{"compound": "Sr2TiNbO6", "space_group": "I4/m", "system": "calcium-on-strontium substitution (CaSr), sublattice concentration 1/6", "method": "PBEsol", "lattice constant a [Å]": 5.550, "lattice constant c [Å]": 7.942, "mean distance from the doped site to its 12 nearest neighbours [Å]": 2.774, "change in volume per atom [%]": -0.886}
{"compound": "ReAg2Cl6", "space_group": "R-3", "method": "rev-vdW-DF2", "lattice constant a [Å]": 6.509, "lattice constant c [Å]": 16.74, "measured": "a = 6.573, c = 16.731 Å (293 K, diffraction)"}
{"compound": "GeSiO4", "space_group": "C2221", "system": "Fe substituting for Si, 1 in 4", "method": "PBEsol", "lattice constant a [Å]": 6.873, "lattice constant b [Å]": 7.284, "lattice constant c [Å]": 7.127, "mean distance from the doped site to its 4 nearest neighbours [Å]": 1.768, "change in volume per atom [%]": 1.579}
{"compound": "TaMoN2", "space_group": "P63/mmc", "system": "O substituting for N, 6.25% O", "method": "r²SCAN", "remark": "doubtful: the cells may differ in a second way, such as a distortion that only some of them made, so their differences needn't come from the stated change", "lattice constant a [Å]": 2.905, "lattice constant c [Å]": 11.49, "mean distance from the doped site to its 6 nearest neighbours [Å]": 2.284, "change in volume per atom [%]": 0.503}
{"compound": "Ni3PdSi4", "space_group": "Pm", "system": "indium-on-silicon substitution (InSi) (site 4 of 4), dopant: In, 12.5%", "method": "PBEsol", "lattice constant a [Å]": 5.442, "lattice constant b [Å]": 3.249, "lattice constant c [Å]": 5.901, "mean distance from the doped site to its 8 nearest neighbours [Å]": 2.636, "change in volume per atom [%]": 4.134}
{"compound": "ordered Sc0.6In0.4N", "space_group": "C2/m", "system": "zirconium-on-scandium substitution (ZrSc) (site 1 of 2), sublattice concentration 1/9", "method": "PBE", "lattice constant a [Å]": 10.76, "lattice constant b [Å]": 3.266, "lattice constant c [Å]": 7.978, "mean distance from the doped site to its 6 nearest neighbours [Å]": 2.255, "change in volume per atom [%]": 0.540}
{"compound": "Cs2FeCdC6N6", "space_group": "Fm-3m", "method": "PBE", "lattice constant a [Å]": 10.81}
{"compound": "CaBe2Ge2", "space_group": "P4/nmm", "method": "PBE", "lattice constant a [Å]": 4.042, "lattice constant c [Å]": 9.890, "measured": "a = 4.02, c = 9.92 Å (CaBe2Ge2 type, X-ray diffraction)"}
{"compound": "Ga3P2Sb", "space_group": "P3m1", "system": "zinc-on-gallium substitution (ZnGa) (next to 4 P), dopant: Zn, 16.7%", "method": "PBEsol", "lattice constant a [Å]": 3.942, "lattice constant c [Å]": 10.02, "mean distance from the doped site to its 4 nearest neighbours [Å]": 2.374, "change in volume per atom [%]": -1.244}
{"compound": "ordered Cd0.5Zn0.5O", "space_group": "P4/mmm", "method": "PBEsol", "lattice constant a [Å]": 3.205, "lattice constant c [Å]": 4.518, "density [g/cm³]": 7.505, "mean distance to the nearest neighbour [Å]": 2.259, "mean distance from Cd to its 6 nearest neighbours [Å]": 2.264}
{"compound": "ordered Ga0.5Al0.5N", "space_group": "Pmc21", "method": "PBEsol", "lattice constant a [Å]": 3.150, "lattice constant b [Å]": 5.444, "lattice constant c [Å]": 5.100, "density [g/cm³]": 4.737, "mean distance to the nearest neighbour [Å]": 1.906, "shortest distance between two atoms [Å]": 1.891}
{"compound": "TaMoS4", "space_group": "P-3m1", "system": "antimony-on-sulfur substitution (SbS) (site 1 of 4), sublattice concentration 1/24", "method": "PBE+D3(BJ)", "lattice constant a [Å]": 3.208, "lattice constant c [Å]": 24.33, "mean distance from the doped site to its 3 nearest neighbours [Å]": 2.999, "change in volume per atom [%]": 0.214}
{"compound": "rock-salt CaSe", "method": "r²SCAN", "lattice constant a [Å]": 5.943, "density [g/cm³]": 3.767, "mean distance to the nearest neighbour [Å]": 2.971, "shortest distance between two atoms [Å]": 2.971, "measured": "a = 5.91 Å (rocksalt), density = 3.8 g/cm³"}
{"compound": "Mg2CdO3", "space_group": "Immm", "method": "PBE", "lattice constant a [Å]": 3.118, "lattice constant b [Å]": 4.502, "lattice constant c [Å]": 9.484, "density [g/cm³]": 5.214, "mean distance to the nearest neighbour [Å]": 2.134, "shortest distance between two atoms [Å]": 2.080}
{"compound": "ceria (CeO2)", "method": "PBE", "lattice constant a [Å]": 5.464, "density [g/cm³]": 7.009, "mean distance to the nearest neighbour [Å]": 2.366, "shortest distance between two atoms [Å]": 2.366, "measured": "a = 5.413 Å (fluorite, powder, XRD), density = 7.3 g/cm³ (given as specific gravity)"}
{"compound": "Ru3IrO8", "space_group": "Pmmm", "system": "nitrogen-on-oxygen substitution (NO) (site 2 of 4), dopant: N, 12.5%", "method": "PBE", "lattice constant a [Å]": 3.123, "lattice constant b [Å]": 6.416, "lattice constant c [Å]": 6.415, "mean distance from the doped site to its 3 nearest neighbours [Å]": 1.934, "change in volume per atom [%]": -0.015}